- MgCdZn2O4 in Pm, In substituting for Cd (site 1 of 2), 1 in 4: LDA substitution energy -0.66 eV
- SrLaCuO4 in I4mm, neutral O vacancy (next to 1 Cu and 1 La), 35-atom cell, from the pure elements: MACE-MPA-0 (machine-learned potential) formation energy 2.16 eV
- tetragonal ZnNi, (110)-oriented surface, 5.7 Å thin film: GGA-PBEsol surface energy 1.92 J/m²
- NiPdGeSi in Pmc2<sub>1</sub>, (010)-oriented surface, 17.7 Å thin film: GGA-PBE work function 4.28 eV
- WMoN2 in Imm2, (100) surface, 5.7 Å film: rev-vdW-DF2 (remark: doubtful: it includes the strain energy of another functional's geometry) surface energy 2.25 J/m²
- MgCuZnO3 in P3m1, (11-20) surface, 4.8 Å film: PET-OMat-S (machine-learned potential) surface energy 0.95 J/m²
- ZrHfSi<sub>2</sub>O<sub>8</sub> in I-4, Va<sub>Si</sub><sup>0</sup> defect (site 1 of 2), relative to the pure elements, supercell of 24 atoms: SevenNet-l3i5 (machine-learned potential) formation energy 13.73 eV
- SnGe<sub>3</sub>Si<sub>8</sub> in P3m1, Ge<sub>Si</sub><sup>0</sup> defect (site 3 of 8), supercell of 36 atoms: GGA-PBE mean outward shift of the defect site's first shell of neighbours 0.044 Å, largest shift of a host atom 0.045 Å
- MoW<sub>2</sub> in P-3m1, (10-10)-oriented surface, 11.6 Å thin film: GGA-PBE work function 3.83 eV
- NbScC<sub>2</sub> in R-3m, (11-20)-oriented surface, 9.6 Å thin film: rev-vdW-DF2 work function 3.74 eV
- CuKO in I4/mmm, Cu<sub>i</sub><sup>0</sup> defect, supercell of 36 atoms: PBE+rVV10L net spin moment of the cell 1 μB, largest spin moment on one atom 0.162 μB
- AlInCu<sub>2</sub>O<sub>4</sub> in C2/m: LDA shear modulus (Hill average) 56.48 GPa, Young's modulus (Hill average) 152.8 GPa, Poisson's ratio (Hill average) 0.353, longitudinal speed of sound in a polycrystal 6.392 km/s, transverse speed of sound in a polycrystal 3.048 km/s
- Zn<sub>2</sub>SSe in P-4m2, Cu<sub>i</sub><sup>0</sup> defect, relative to the pure elements, supercell of 32 atoms: GGA-PBEsol formation energy 2.76 eV
- Nb<sub>3</sub>Ta<sub>3</sub>C<sub>2</sub>N in P3: PET-MAD-S 1.6 (machine-learned potential) transverse speed of sound in a polycrystal 2.939 km/s, elastic Debye temperature 408.8 K
- NbMoCN in R3m, Sb substituting for Mo, 1 in 7: PET-OMat-S (machine-learned potential) substitution energy 3.99 eV
- K4ZnPAs in R3m: GGA-PBEsol (remark: without LO-TO splitting) highest zone-center phonon frequency 395 cm⁻¹
- WTa<sub>2</sub>CN<sub>2</sub> in Amm2, (010)-oriented surface, 7.3 Å thin film: GGA-PBEsol mean distance to the nearest neighbour 2.128 Å, distance between the film's outermost nuclei 5.746 Å, shortest distance between two atoms 2.041 Å
- Nb3CN2 in Immm, (010) surface, 8.8 Å film: LDA work function 3.83 eV
- CrAuO<sub>2</sub> in C2/m: GGA-PBE largest spin moment on one atom 2.906 μB
- CdHf<sub>2</sub> in I4/mmm, (001)-oriented surface, 6.9 Å thin film: LDA calculated band gap 0.00 eV
- ZrHf<sub>3</sub>O<sub>8</sub> in Amm2, Va<sub>Hf</sub><sup>0</sup> defect (site 1 of 2), relative to the pure elements, supercell of 24 atoms: GGA-PBEsol formation energy 16.85 eV
- InGa3TeSe3 in P3m1, P substituting for Se (site 2 of 3), 1 in 12: PBE0 calculated widest gap near the Fermi level 0.501 eV, calculated gap between filled and empty levels 0.000 eV
- MgGeO<sub>3</sub> in C2/m, (001)-oriented surface, 11.5 Å thin film: GGA-PBE calculated smallest direct gap 1.405 eV [experiment: bulk MgGeO3 (Pbca): optical gap = 5.68 eV (polycrystal, 295 K, diffuse reflectance)]
- SnGe in Pmm2: GGA-PBE volume 29.9 Å³ per atom
- SrCaTi2O6 in I-42m, (100) surface, 10.8 Å film: GGA-PBEsol ionization potential 6.32 eV
- K3NaTa2Nb2O12 in P-4m2: LAK (remark: doubtful) mean electron effective mass 0.46 electron masses
- SnIn in P4/mmm: r²SCAN (remark: doubtful: the cell and its end members may not have kept one structure) energy of mixing from In and Sn in the I4/mmm structure 3.593 meV/atom
- TiSiO<sub>4</sub> in Pmn2<sub>1</sub>, (100)-oriented surface, 8.5 Å thin film: HSEsol calculated band gap 3.74 eV
- C14 Laves phase KAu2 in P63/mmc, (10-10) surface, 5.0 Å film: GGA-PBE (remark: doubtful) density of states within about 0.2 eV of the Fermi level 0.431 states/eV per atom
- CsCl-type KCl, (110)-oriented surface, 13.2 Å thin film: PBE0@PBE calculated band gap 6.27 eV [experiment: bulk KCl (rock-salt, Fm-3m): band gap = 8.5 eV (approximate)]
- Hg<sub>2</sub>STe in R3m, (11-20)-oriented surface, 8.8 Å thin film: LDA ionization potential 5.41 eV
- Si-I, (001)-oriented surface, slab thickness 12.2 Å, H-passivated: r²SCAN electron affinity 3.82 eV